Computed values

Task: estimate the LDA result for a neutral N interstitial in Ti3Ag (space group P63/mmc) (24-atom cell).
Answer: near-Fermi-level density of states (DOS, window half-width ≈ 0.4 eV) 1.429 states/eV per atom

Task: estimate the PET-OMat-S (machine-learned potential) result for neutral Cd on the Te site in cadmium telluride (space group P3m1) (36-atom cell, Cd-rich).
Answer: formation enthalpy 1.8 eV

Q: What does HSE06@PBE give for the (100) surface plane of ferroelectric orthorhombic hafnium oxide (10.5 Å film)?
A: The electron affinity χ is 2.4 eV.
As measured, HfO2 (phase not stated) has an electron affinity of 2.7 eV.

Q: What does PBEsol give for ScTaB₂ (space group Pmn2₁)?
A: The formation energy is -0.7 eV/atom.

Task: estimate the PBE result for the (112̄0) surface plane of yttrium orthoaluminate (space group R3̄c) (8.0 Å film).
Answer: ionization potential 6.4 eV

Q: What does PBE+D3(BJ) give for a sheet of BiSbTe₃ (space group C2/m) (1 layer)?
A: The electron affinity χ is 4.2 eV.

Q: What does PBEsol give for ordered Ta₀.₅Nb₀.₅As (space group Imm2)?
A: The polycrystalline shear modulus in the Voigt-Reuss-Hill approximation is 97.86 GPa, the VRH-averaged elastic modulus E is 249.5 GPa, the Poisson's ratio (Voigt–Reuss–Hill average) is 0.275, the speed of sound (longitudinal, polycrystalline) is 5.537 km s⁻¹, the aggregate shear-wave velocity VS is 3.086 km s⁻¹ and the Debye temperature from elastic constants is 396.9 K.

Q: What does SevenNet-0 (machine-learned potential) give for the (110) surface plane of L10 PtNi (space group P4/mmm) (9.5 Å film)?
A: The surface energy γ is 2.0 J/m².

Q: What does rSCAN give for Mg₃AsP (space group Cmme)?
A: The formation energy is -0.6 eV/atom.

Q: What does r2SCAN+rVV10 give for a Pb-for-In substitution in wurtzite indium phosphide (space group P6₃mc) (1 in 18)?
A: The calculated widest gap in the density of states around EF is 0.338 eV and the calculated highest occupied to lowest unoccupied eigenvalue gap is 0.000 eV.
Measurements on InP (P63mc) find a band gap of 1.42 eV (nanostructure, 300 K, photoluminescence).

Q: What does LDA give for the (11-20) surface of hcp Y (space group P63/mmc) (10.8 Å film)?
A: The near-Fermi-level density of states (DOS, window half-width ≈ 0.2 eV) is 1.946 states/eV per atom.

Task: estimate the MACE-MPA-0+D3(BJ) (machine-learned potential) result for InGaSSe (space group P6₃mc).
Answer: cell volume per atom 26 Å^3/atom

Q: What does AM05 give for a neutral Ge vacancy (next to 1 C) in Ge₃C (space group R3m) (28-atom cell)?
A: The near-Fermi-level density of states (DOS, window half-width ≈ 0.4 eV) is 0.179 states/eV per atom.

Q: What does r2SCAN+D3(BJ) give for chalcopyrite copper gallium diselenide (space group I4̄2d)?
A: The calculated widest gap in the density of states around EF is 0.560 eV and the calculated highest occupied to lowest unoccupied eigenvalue gap is 0.560 eV.
In experiments on it, the band gap is 1.7 eV (chalcopyrite).

Task: estimate the LDA result for the (110) surface plane of CsCl-type iron monoaluminide (6.0 Å film).
Answer: near-Fermi-level density of states (DOS, window half-width ≈ 0.2 eV) 1.296 states/eV per atom, electron spin polarization in an energy window around EF -62.48 % and max. atomic spin moment ms 1.483 μ_B

Q: What does PET-MAD-S 1.6 (machine-learned potential) give for manganese (space group Fm3̄m)?
A: The cell volume per atom is 11 Å^3/atom.
Experiment gives Mn (I-43m) a volume of 12.20 Å³/atom (diffraction).

Q: What does GW (G₀W₀@PBE) give for sulfur (space group P3₂21)?
A: The calculated VBM–CBM gap is 2.9 eV.
Experimentally, S (Fddd) has a band gap of 2.5 eV.

Task: estimate the r2SCAN+SOC result for the (110) surface of TiZrN2 (space group P4/mmm) (4.4 Å film) (remark: doubtful: it includes the strain energy of another functional's geometry).
Answer: surface energy γ 1.5 J/m²

Q: What does MACE-MPA-0 (machine-learned potential) give for Hg3Zn2SeTe4 (space group R3m)?
A: The polycrystalline shear modulus in the Voigt-Reuss-Hill approximation is 15.40 GPa, the VRH-averaged elastic modulus E is 40.79 GPa, the elastic stiffness c11 is 62.45 GPa, the elastic stiffness c12 is 29.64 GPa, the elastic stiffness c13 is 22.67 GPa and the elastic stiffness c33 is 74.30 GPa.

Task: estimate the PBEsol result for the (010) surface plane of BaSrCuO₃ (space group Imm2) (4.0 Å film).
Answer: WF 3.2 eV

Task: estimate the PBEsol result for InSbY₃Al₃N₈ (space group Pm) (remark: doubtful: it includes the strain energy of another functional's geometry).
Answer: formation energy referenced to the Pm phases of In₂Y₃Al₃N₈ and Sb₂Y₃Al₃N₈ -4.062 meV/atom

Q: What does HSE06@PBE give for the (100) surface of β-Ga2O3 (space group C2/m) (11.9 Å film)?
A: The calculated minimum direct band gap is 3.994 eV.
Experimentally, bulk Ga2O3 (β, C2/m) has a smallest direct gap of 4.9 eV (ARPES).

Task: estimate the LDA result for RuCoGeSi (space group P21) (remark: doubtful: it includes the strain energy of another functional's geometry).
Answer: formation energy -0.4 eV/atom

Task: estimate the r2SCAN+rVV10 result for a neutral Te interstitial in LaGaTe3 (space group P3m1) (35-atom cell).
Answer: calculated widest gap in the density of states around EF 0.489 eV and calculated highest occupied to lowest unoccupied eigenvalue gap 0.489 eV

Task: estimate the r2SCAN result for SnGeSi₆O₁₆ (space group C2/m).
Answer: formation energy -2.6 eV/atom

Q: What does PET-OMAD-S (machine-learned potential) give for the (100) surface plane of LaCuSb₂ (space group P4/nmm) (6.6 Å film)?
A: The surface energy γ is 0.8 J/m².

Q: What does PBE+D3(BJ) give for a sheet of Al₅InTe₃Se₃ (remark: doubtful: it includes the strain energy of another functional's geometry)?
A: The enthalpy of mixing from the two-dimensional end members In₂TeSe and Al₂TeSe of the same structure type is 5.866 meV/atom.

Task: estimate the r2SCAN result for chalcopyrite silver gallium telluride.
Answer: calculated VBM–CBM gap 0.7 eV
In the lab, AgGaTe2 (I-42d) shows a band gap of 1.32 eV (chalcopyrite, direct).

Q: What does GFN1-xTB (tight binding) give for neutral O at an interstitial site in NbMoS₂Se₂ (space group P3m1) (under -0.8% of biaxial strain in the (0001) plane, 24-atom cell)?
A: The near-Fermi-level density of states (DOS, window half-width ≈ 0.4 eV) is 0.382 states/eV per atom.

Q: What does SevenNet-0 (machine-learned potential) give for LaY₅Nb₂O₁₄ (space group C2/m) (remark: doubtful: the cell and its end members may not have kept one structure)?
A: The formation energy referenced to the Cmcm phases of La₃NbO₇ and Y₃NbO₇ is -14.33 meV/atom.

Task: estimate the MACE-MPA-0+D3(BJ) (machine-learned potential) result for ordered Zr₀.₅Ti₀.₅O₂ (space group Pmn2₁).
Answer: cell volume per atom 19 Å^3/atom

Task: estimate the LDA result for GaAlAsSb (space group P3m1) (remark: doubtful: it includes the strain energy of another functional's geometry).
Answer: formation energy -0.2 eV/atom